Ge2C [P-3m1], at the lattice parameters of Si2C | DFT-LDA | density of states N(E) averaged over approximately EF ± 0.2 eV: 0.280 states/eV per atom
Na2TaNbO6 [R3] | GGA-PBE (remark: doubtful: it includes the strain energy of another functional's geometry) | formation energy per atom: -2.57 eV/atom
ZrSi2 [Cmcm], -0.5% biaxial strain in the (001) plane | revPBE | calculated bandgap energy: 0.00 eV [experimental value: unstrained ZrSi2 (Cmcm): band gap 0 eV (metallic, no gap)]
Pd4GeSi3 [Pm] | r2SCAN+rVV10 (remark: doubtful: it includes the strain energy of another functional's geometry) | formation energy per atom: -0.50 eV/atom
2H-vanadium diselenide | DFT-LDA | total magnetic moment per atom: 0.20 μB per atom
A-type gadolinium oxide | CHGNet 0.3.0 (machine-learned potential) | polycrystalline shear modulus in the Voigt-Reuss-Hill approximation: 42.89 GPa | polycrystalline Young's modulus (Hill): 117.5 GPa | stiffness matrix element C11: 238.0 GPa | stiffness matrix element C12: 155.5 GPa | stiffness matrix element C13: 109.3 GPa | stiffness matrix element C33: 168.6 GPa [experimental value: Gd2O3 (C2/m): shear modulus 58.8 GPa (polycrystal, room-temperature moduli extrapolated linearly to zero porosity); Gd2O3 (phase not stated): Young's modulus 124 GPa (ceramic, containing about 2% Tb, sintered at 1500 C)]
WVSn2S8 [C2/m], +0.75% uniaxial deformation along [010] | GGA-PBEsol | mean atomic volume: 21.8 Å3/atom
Ti3WNi2Al6 [P2/m] | GGA-PBE | formation energy per atom: -0.39 eV/atom